DFT results

Sn4Ir3RhLa2 in P-4m2 / DFT (r2SCAN) / calculated band gap with spin-orbit coupling 0.00 eV
PaGaRbBr6 in P-31c / r2SCAN+rVV10 / energy of formation -1.50 eV per atom
FeTe2 in C2/m / DFT (r2SCAN) / resistivity times mean free path along worst axis 81.8 ×10⁻¹⁶ Ω m²
Sc4CO2N in I4/mmm / DFT (r2SCAN) / electrons per atom (filled shells, Sc 3d) 1.6 / band centre from the Fermi level (filled shells, Sc 3d) -4.00 eV / electrons per atom (filled shells, C 2p) 3.5 / band centre from the Fermi level (filled shells, C 2p) -2.63 eV / electrons per atom (filled shells, O 2p) 5.0 / band centre from the Fermi level (filled shells, O 2p) -6.60 eV
LaCsGeS4 in P2_1/m / hybrid DFT (HSE06) / calculated band gap 3.30 eV [measured: LaCsGeS4 (P212121): band gap 3.6 eV]
Ba2GeN2 in Cmce / DFT (r2SCAN) / volume 22.4 Å³ per atom
MgZr9In2 in P4/mmm / DFT (r2SCAN) / volume 22.3 Å³ per atom
K2Cd(CO3)2 in R-3m / DFT (r2SCAN) / energy of formation -1.73 eV per atom
L21 CuNi2Sb / DFT (r2SCAN) / bulk modulus 169 GPa
Zn3Cu2La3 in Cmcm / DFT (r2SCAN) / states at the Fermi level 0.71 per eV per atom
VSb3P4O16 in Pm / r2SCAN+U shifted to the HSE06 gap / refractive index at long wavelengths 1.87 / electronic permittivity 3.50 / refractive index at 589 nm 1.92 / birefringence at long wavelengths 0.090 / birefringence at 589 nm 0.105 / onset of direct absorption at 1 per μm 3.83 eV
MgTiNiIr in F-43m / DFT (r2SCAN) / permittivity at 633 nm (ε1) 2.8 / permittivity at 633 nm (ε2) 18
Pt2PdIr in P4/mmm / DFT (r2SCAN) / interband ε2 (0.5 eV) 195 / interband ε2 (0.75 eV) 108 / interband ε2 (1 eV) 73 / interband ε2 (1.25 eV) 47 / interband ε2 (1.5 eV) 35 / interband ε2 (2 eV) 25
Zn15Au2Sc2 in R-3m / DFT (r2SCAN) / wavelength (dip in reflectance) 600 nm / reflectance (dip in reflectance) 54 %
NiCo2Ca4C5 in C2/m / DFT (r2SCAN) / states at the Fermi level per eV per atom of its element (Ca 3d) 0.14 / states at the Fermi level per eV per atom of its element (Co 3d) 0.69 / states at the Fermi level per eV per atom of its element (Ni 3d) 0.50 / states at the Fermi level per eV per atom of its element (C 2p) 0.21
HfTaCAs in P-6m2 / DFT (r2SCAN) / plasma frequency 2.38 eV / rms Fermi velocity 4.70 ×10⁵ m/s / resistivity times mean free path 48.5 ×10⁻¹⁶ Ω m² / lowest plasma frequency 2.19 eV / highest plasma frequency 2.47 eV / resistivity times mean free path along best axis 44.6 ×10⁻¹⁶ Ω m²
ordered CsPbI0.5Cl2.5 in Amm2 / r2SCAN+rVV10 / electrons per atom (filled shells, Cs 5p) 6.0 / band centre from the valence band top (filled shells, Cs 5p) -7.84 eV / electrons per atom (filled shells, Pb 6s) 1.9 / band centre from the valence band top (filled shells, Pb 6s) -6.87 eV / electrons per atom (filled shells, Pb 6p) 1.3 / electrons per atom (filled shells, I 5p) 5.5
VAg5O4F2 in Amm2 / DFT (r2SCAN) / mean Bader basin volume (Ag) 17.7 Å³ / mean Bader basin volume (V) 7.5 Å³ / mean Bader basin volume (O) 12.8 Å³ / mean Bader basin volume (F) 12.3 Å³
WMo2Se4S2 in P3m1 / r2SCAN+rVV10 / electrons per atom (filled shells, S 3p) 4.3 / band centre from the valence band top (filled shells, S 3p) -4.24 eV
K2Ga2O7B2 in P321 / DFT (r2SCAN) / energy of formation -2.33 eV per atom
Cd3NaRb4F12 in Im-3m / DFT (r2SCAN) / unscreened plasma energy of free electrons 1.10 eV / lowest plasmon 0.84 eV / width of clear window above plasmon 6.73 eV / sunlight absorbed by an opaque piece 91 % / daylight through a 10 nm film 93 % / mean interband ε2 from 800 to 2500 nm 0.59
SrCuZn2Al in Imm2 / DFT (r2SCAN) / electrons per atom (filled shells, Cu 3d) 9.8 / band centre from the Fermi level (filled shells, Cu 3d) -3.15 eV / electrons per atom (filled shells, Zn 3d) 10 / band centre from the Fermi level (filled shells, Zn 3d) -7.36 eV / electrons per atom (filled shells, Al 3p) 3.2 / band centre from the Fermi level (filled shells, Al 3p) -2.42 eV
Zr3SiC2 in P6_3/mmc / DFT (r2SCAN) / bulk modulus 175 GPa
CaAg6Al6 in Immm / DFT (r2SCAN) / elastic constant (C11) 137 GPa / elastic constant (C12) 59.2 GPa / elastic constant (C13) 61.3 GPa / elastic constant (C22) 181 GPa / elastic constant (C23) 47.1 GPa / elastic constant (C33) 155 GPa
Cs2KWF6 in R-3m / hybrid DFT (HSE06) / calculated least direct gap 2.68 eV
In2Na2GeSe6 in Cc / r2SCAN+rVV10 shifted to the HSE06 gap / refractive index at long wavelengths 2.34 / electronic permittivity 5.48 / refractive index at 589 nm 2.51 / birefringence at long wavelengths 0.071 / birefringence at 589 nm 0.100 / onset of direct absorption at 1 per μm 2.71 eV
Nb2O9P2 in Cmce / DFT (r2SCAN) / bulk over shear modulus 2.37 / longitudinal sound speed 8.10 km/s / transverse sound speed 4.21 km/s / mean sound speed 4.71 km/s / Debye temperature 602 K / minimum lattice thermal conductivity 1.7 W/(m K)
NdOF in Pnma / DFT (r2SCAN) (remark: 4f levels left out) / energy above hull 31 meV/atom / density 7.14 g/cm³ [measured: NdOF (phase not stated): density 6.69 g/cm³]
TlRbS in Pnma / r2SCAN+rVV10 / electrons per atom (filled shells, Rb 4p) 6.0 / band centre from the valence band top (filled shells, Rb 4p) -11.23 eV / electrons per atom (filled shells, Tl 6s) 1.7 / band centre from the valence band top (filled shells, Tl 6s) -4.74 eV / electrons per atom (filled shells, Tl 6p) 1.3 / electrons per atom (filled shells, S 3p) 4.9
Ba4As2O in P2_1/m / r2SCAN+rVV10 / elastic constant (C44) 16.7 GPa / elastic constant (C55) 21.9 GPa / elastic constant (C66) 8.0 GPa / elastic constant (C15) -17.6 GPa / elastic constant (C25) 0.0 GPa / elastic constant (C35) 2.6 GPa
K4ZnU3N8 in R-3m / r2SCAN shifted to the HSE06 gap / calculated onset above band gap 0.28 eV / onset of direct absorption at 10 per μm 3.29 eV / direct absorption at 589 nm 0.00 per μm / efficiency of an ideal solar cell 0.5 μm thick by direct absorption 8.4 %
MnZn2SrF8 in I-4 / r2SCAN+U / energy above hull 44 meV/atom / density 4.57 g/cm³